- Zn5S2Se2Te in R3m: HSE12+SOC theoretical minimum vertical band gap 1.218 eV, directionally averaged hole effective mass (harmonic mean) 0.296 m₀
- monoclinic Pb2O3 in No. 14: ωB97X theoretical minimum vertical band gap 6.647 eV
- monoclinic SrC2N2Se2 in No. 15: WC theoretical minimum vertical band gap 3.373 eV
- tetragonal Sr2HfS4 in No. 139: r2SCANh theoretical minimum vertical band gap 1.783 eV, median optical transition energy E_med 6.035 eV
- monoclinic ordered Hg0.5Cd0.5S in No. 8: r2SCAN-L theoretical minimum vertical band gap 0.437 eV
- NiAs-type MgTe in No. 194, biaxially strained by -1.5% in the (11-20) plane: HSE06 hybrid DFT theoretical minimum vertical band gap 2.680 eV; vs expt.: unstrained MgTe (F-43m): band gap = 3.5 eV (quoted in the Experimental column of Table 1)
- rhombohedral CaBiO3 in No. 146: r2SCAN+D3(BJ)-ATM theoretical minimum vertical band gap 2.463 eV
- tetragonal ZnSiN2 in No. 122, at p = 3 GPa: GGA-PBEsol theoretical minimum vertical band gap 3.339 eV
- SnGeSTe in R3m: evGW0@r2SCAN (remark: doubtful: the gap is so narrow that the bands may be crossed or inverted) theoretical minimum vertical band gap 0.112 eV
- kesterite Cu2ZnGeTe4, under uniaxial strain of -2% in the [100] direction: HSE06 hybrid DFT theoretical minimum vertical band gap 0.694 eV
- monoclinic Au4H4SeS3 in No. 8, biaxially strained by -0.8% in the (100) plane: ωB97X theoretical minimum vertical band gap 6.472 eV
- monoclinic AlB2N3 in No. 8, at p = 10 GPa: RS-DDH theoretical minimum vertical band gap 4.919 eV
- tetragonal Y2VPO8 in No. 119: HSE06 hybrid DFT theoretical minimum vertical band gap 4.675 eV
- rhombohedral ordered SnS0.2Se0.6Te0.2 in No. 160, +1.5% [0001] uniaxial strain, lateral dimensions fixed: HISS (remark: doubtful: a control may not isolate what it is meant to, or may not be quite as described) theoretical minimum vertical band gap 0.504 eV, energy difference ΔE with respect to the unstrained lattice 0.660 meV/atom, uniaxial tensile stress (negative in compression) 0.432 GPa
- rhombohedral RhAl3S6 in No. 148: DD-RSH-CAM theoretical minimum vertical band gap 2.360 eV
- tetradymite Bi2Te2S, sheared by +3.6% between the [11-20] and [0001] axes: HSE06 hybrid DFT theoretical minimum vertical band gap 0.727 eV; vs expt.: unstrained Bi2Te2S (R-3m): band gap = 0.22 eV (polycrystal, from the Seebeck coefficient against temperature)
- Cd2OTe in I-42d, +3% biaxial strain in the (001) plane: HSE06 hybrid DFT theoretical minimum vertical band gap 0.582 eV, energy difference ΔE with respect to the unstrained lattice 4.787 meV/atom, mean in-plane normal stress in the tension-positive convention 1.020 GPa
- trigonal Na2ThAs2 in No. 164: GGA-PBEsol theoretical minimum vertical band gap 1.469 eV
- cubic LiHfPtIn in No. 216: B1WC theoretical minimum vertical band gap 2.556 eV
- tetragonal ordered Ga0.25Al0.75Sb in No. 115: DFT-LDA theoretical minimum vertical band gap 0.895 eV
- orthorhombic ordered In0.75Ga0.25P0.75As0.25 in No. 38, biaxially strained by +1% in the (001) plane: evGW0@r2SCAN theoretical minimum vertical band gap 1.219 eV
- cubic AlN in No. 225, biaxially strained by -1.2% in the (001) plane: r2SCAN meta-GGA theoretical minimum vertical band gap 6.738 eV; vs expt.: AlN (F-43m): smallest direct gap = 5.93 eV (film, spectroscopic ellipsometry)
- tetragonal LuMgNO in No. 123: TASK theoretical minimum vertical band gap 1.846 eV
- trigonal AlSiCN in No. 156, biaxially strained by -1.5% in the (11-20) plane: HSE12s theoretical minimum vertical band gap 5.631 eV